Calculated properties

| Crystal | Space group | System | Theory | Result | observed |
|---|---|---|---|---|---|
| Hf2Co3Ni4 | C2/m | double counting: fixed, kelvin: 600 | r²SCAN+DMFT at 600 K with a fixed double counting, paramagnetic | DMFT bandgap Eg in the PM phase 0.0 eV; largest dynamically screened local magnetic moment along a single axis in the paramagnetic phase (DMFT) 0.40 Bohr magnetons | - |
| KSbTeO6 | P-31c | - | hybrid DFT (HSE06) | calculated band gap 4.61 eV | - |
| MoScSi | #189 | - | DFT (r2SCAN) | volume 16.8 Å³ per atom | - |
| (010) AlMnB surface | #63 | - | DFT (r2SCAN) | work function 3.82 eV | - |
| calcium metatantalate | #60 | - | hybrid DFT (HSE06) | calculated direct gap Eg^dir 6.08 eV; calculated density 7.23 g cm⁻³; formation energy ΔEcp relative to the most competing phases 20 meV per atom | - |
| GaCo2Sm2 | #71 | - | DFT (r2SCAN) | volume 19.6 Å³ per atom | - |
| double perovskite barium indium niobate | - | - | DFT (r2SCAN) | bulk modulus B0 157 GPa | - |
| GaAl7O12 | R-3 | - | r²SCAN, quasi-harmonic to first order | r²SCAN orientation-averaged coefficient of linear thermal expansion at 300 K 5.8 ppm/°C; linear thermal expansivity α averaged from 300 K to 1000 K using the r2SCAN meta-GGA 7.8 ppm/°C; r2SCAN-calculated mean Grüneisen constant at 300 K 1.39; r2SCAN thermal pressure coefficient at 300 K 4.30 MPa/K | - |
| PdNiMn6N2 | #123 | - | DFT (r2SCAN) | enthalpy of formation -0.45 eV per atom | - |
| BaPd2Sb2 | P4/nmm | - | DFT (r2SCAN) | enthalpy of formation -0.87 eV per atom | - |
| CuHg2GaS4 | I-42m | - | hybrid DFT (HSE06) | calculated direct gap Eg^dir 1.03 eV; calculated E_gap with SO coupling 1.02 eV | - |
| Fe2Sr2Ge2N | #12 | - | r²SCAN+DMFT at 600 K with a fixed double counting | magnetic-ion character at the poorer band edge in DMFT, set to 0 if gapless or if a wide band determines the gap 0.00 %; mean long-time local moment on iron in dynamical mean-field theory 0.55 Bohr magnetons | - |
| Bi2BaO6 | #162 | - | an optimally tuned hybrid (PBE-based, with a spin-orbit correction) | calculated smallest vertical gap minus fundamental gap at the optimally tuned hybrid level 0.02 eV | - |
| BiSbTe3 | R3m | - | rev-vdW-DF2 | enthalpy of formation -0.17 eV per atom | - |
| (20-21) Al2NiHf6 surface | #189 | without spin polarization | DFT (r2SCAN) | specific surface energy 2.10 J/m2 | - |
| defect chalcopyrite magnesium gallium selenide | - | - | hybrid DFT (HSE06) | calculated direct gap Eg^dir 2.97 eV; calculated E_gap with SO coupling 2.83 eV | band gap = 2.96 eV (defect chalcopyrite-like, tetragonal, powder, 300 K, UV-Vis-NIR diffuse reflectance) |
| NiMg3O4 | #221 | - | hybrid DFT (HSE06) | enthalpy of formation -2.48 eV per atom | - |
| YPdGa | Pnma | - | DFT (r2SCAN) | bulk modulus B0 104 GPa | - |
| Co4Fe | #87 | - | DFT (r2SCAN) | highest magnetic moment on any atom 2.99 Bohr magnetons; saturation magnetization 2.20 T; abs((N_↑ − N_↓)/(N_↑ + N_↓)) at EF 64 %; energy of the lowest non-ferromagnetic order relative to the ferromagnetic state 318 meV per magnetic atom | Fe0.2Co0.8 (alloy): saturation moment per atom = 1.95 μB |
| In5Sc3 | #65 | - | DFT (r2SCAN) | highest magnetic moment on any atom 0.26 Bohr magnetons; saturation magnetization 0.00 T; abs((N_↑ − N_↓)/(N_↑ + N_↓)) at EF 0.00 %; energy of the lowest non-ferromagnetic order relative to the ferromagnetic state -8 meV per magnetic atom | - |
| Cu3Ni4ScO12 | Im-3 | - | DFT (r2SCAN) | calculated density 6.14 g cm⁻³; formation energy ΔEcp relative to the most competing phases 41 meV per atom; crystal binding energy relative to isolated atoms 4.65 eV per atom; density of states at the Fermi level 0.18 per eV per atom | - |
| thorium monophosphide | #225 | - | DFT (r2SCAN) | calculated density 8.64 g cm⁻³; formation energy ΔEcp relative to the most competing phases -310 meV per atom; crystal binding energy relative to isolated atoms 6.40 eV per atom; density of states at the Fermi level 0.60 per eV per atom | density = 8.813 g/cm³ (X-ray), cohesive energy = 1270 kJ/mol (heats of formation) |
| RuLuGe | #62 | - | r²SCAN+rVV10 | enthalpy of formation -0.78 eV per atom | - |
| TlBi2F7 | P21/c | (12-1) surface | r²SCAN+rVV10 | specific surface energy 0.32 J/m2 | - |